DFT results

Formula & Case & Method & Theoretical band gap E$_g$ [eV] & experiment \\
\hline
orthorhombic tungsten diphosphide & under biaxial strain of +2% in the (100) plane, other dimensions fixed & HSE06 & 0.0 & unstrained WP2 (Cmc21): band gap 0 eV (a metal, no gap) \\